* CsKAgBiI4Br2 [I-4m2]: PET-OMAD-S (machine-learned potential) ΔE_f -1.0 eV/atom
* NiSi, (001)-oriented film, thickness: approx. 8 Å: PBE vacuum work function 4.5 eV
* orthorhombic NiCo2TiSi5 [Imm2, orthorhombic], neutral B_i, supercell size: 36 atoms: PBEsol largest displacement of a host atom 2.713 angstrom
* YAgTe2 [P-421m], (100) surface, 13.8 Å film: HSE06 computed energy gap 1.5 eV
* CdCl2-type NiCl2 [R-3m, rhombohedral]: LDA highest spin moment of any atom 1.410 μB [experimental value: ordered moment = 2.11 μB (for Ni)]
* TiPtSi2 [Pmn21], (100) surface, 3.6 Å film: PBE surface energy σ 1.4 J/m^2
* rhombohedral Ga2Li3 [R-3m, rhombohedral], neutral Ga_Li (next to 8 Ga and 6 Li), supercell size: 35 atoms: PBEsol mean outward relaxation of the nearest neighbours around the defect 0.015 angstrom, largest displacement of a host atom 0.077 angstrom
* monoclinic AsPTe3 [C2/m, monoclinic], two-dimensional (2D) nanosheet, 3-layer stack: r2SCAN IP 4.6 eV
* monoclinic CuNi [C2/m, monoclinic], (100)-oriented surface, thickness t = 8.1 Å: PBEsol vacuum work function 5.2 eV
* rhombohedral NbS2 [R-3m, rhombohedral]: PBE+D3(BJ) density of states N(E) averaged over approximately E_F ± 0.2 eV 0.563 states/eV per atom, average Fermi velocity 4.577 10⁵ m/s
* hexagonal Ag3Ca3SbP2 [P-62m, hexagonal]: PET-MAD-S 1.6 (machine-learned potential) elastic stiffness c44 38.34 GPa, maximum zone-centre phonon frequency ω_max of the modelled cell 251.5 cm⁻¹, ν_VRH 0.255, isotropic aggregate V_P 4.513 km s⁻¹, shear sound speed (polycrystalline) 2.587 km s⁻¹, Debye temperature from elastic constants 307.2 K
* cubic AlPt2Mg3 [Fd-3m, cubic], Fe_Pt, 1-in-8 replacement: PBEsol lattice parameter a 11.76 angstrom, ⟨d⟩ from the doped site to its 12 NNs 2.761 angstrom, volume change per atom -0.556 %
* rhombohedral ordered GaTe0.5Se0.5 [R3m, rhombohedral], neutral V_Se, 28-atom simulation cell, with respect to the elemental phases: PBE+D3(BJ) defect formation energy 3.2 eV
* CuAlTe2 [I-42d], (110) surface, 4.3 Å film: PET-OMAD-S (machine-learned potential) surface energy σ 0.3 J/m^2
* 1T-PtSSe: PBE+D3(BJ) atomic volume 18 Å³ per atom
* monoclinic ordered Sn0.25Ge0.25Si0.5O2 [C2, monoclinic]: PBE computed energy gap 3.3 eV